First-principles data

Compound	Space group	Theory	Remark	ΔHf [eV per atom]	observed
LaRhP	P-6m2	r²SCAN-L	-	-1.3	-
In5P3S3	Pmm2	PET-OMat-S (machine-learned potential)	-	-0.4	-
tin diselenide	I-42d	DFT-PBEsol	doubtful: it relaxed to a cell whose proportions differ from the given one's by over 8%	-0.3	SnSe2 (P-3m1): formation enthalpy = -0.4308 eV/atom (298 K)
Ta4AlC2As	P-6m2	hybrid DFT (HSE06)	-	-0.7	-
ZnAu3	Pm-3m	rMS-RPBEl	-	-0.1	-
K2NbF4	I4/mmm	DFT (LDA)	-	-2.5	-
BaMg3Te4	P4/mmm	vdW-DF-cx	doubtful: it includes the strain energy of another functional's geometry	-1.0	-
HfZrZnIn	P4mm	DFT-PBEsol	-	-0.3	-
CdGaAsSe	R3m	DFT (r2SCAN)	-	-0.6	-
Ag2CdSiSe4	I-42m	DFT (LDA)	-	-0.3	-
CuSc2InN	P4/mmm	DFT-PBEsol	-	-0.8	-
YAlPAs	R3m	hybrid DFT (HSE06)	-	-0.9	-
Ba2RuBO6	Fm-3m	DFT (LDA)	not the ground state; doubtful: it includes the strain energy of another functional's geometry	-2.0	-
Li2Ga2Se3Te	C2	PET-MAD-S 1.6 (machine-learned potential)	-	-1.0	-
fluorite-type platinum dialuminide	-	DFT (LDA)	-	-0.9	formation enthalpy = -252 kJ/mol (quoted from the de Boer and Pretorius compilations)
CaScTaIr2	I-4m2	WC	-	-0.6	-